Calculated properties

CrRhNi2 (space group I-4m2) by SOGGA11 → net magnetic moment μ 0.00 μB/atom
LiGaS₂ (space group Pmn2₁) by HSE06 hybrid DFT → theoretical energy gap 2.62 eV [measured: LiGaS2 (orthorhombic Pna21): band gap 4.15 eV (single crystal, optical absorption)]
Sn3Sb4 (space group P-43m), at 2 GPa by MACE-MPA-0 (machine-learned potential) → average volume per atom 33.0 Å^3/atom
Bi₂Se₃S (space group Cm) by HSE06+D3 → ρ_calc 7.041 g/cm^3, mean nearest-neighbour distance 2.542 Å, lattice parameter along the a axis 16.54 Å, length of lattice vector b 4.122 Å, c-axis lattice parameter 12.00 Å, conventional unit cell angle β 127.6 °
Cs2CuSbCl6 (space group Fm-3m) by DFT (PBEsol) → bulk modulus 37 GPa
Ta2WB6 (space group R-3m), -2% uniaxial strain along [11-20] by WC → theoretical energy gap 0.00 eV
AgInSe₂ (space group P4₂/m), -0.5% uniaxial strain along [100] by r2SCAN meta-GGA (remark: doubtful) → directionally averaged hole effective mass (harmonic mean) 0.829 m0
ErAlB₂O₆ (space group R3̄) by SevenNet-0 (machine-learned potential) → average volume per atom 9.8 Å^3/atom
MoIrCu₄ (space group F4̄3m) by DFT (PBEsol) → average volume per atom 12.2 Å^3/atom
Cu2TiN2 (space group P-3m1) by DFT-LDA → bulk modulus 216 GPa
RhPdBi (space group P4/nmm) by HSE06 hybrid DFT → lowest zone-center optical phonon frequency (negative if imaginary) 53.64 cm⁻¹
inverse Heusler Fe2CoSi (space group F-43m) by DFT (PBEsol) → density of states N(E) averaged over approximately EF ± 0.2 eV 0.412 states/eV per atom, average Fermi velocity 4.070 10⁵ m/s, spin polarisation in the vicinity of the Fermi level 47.19 %, Voigt–Reuss–Hill shear modulus 103.3 GPa, Young's modulus (Voigt–Reuss–Hill average) 272.0 GPa, c11 321.4 GPa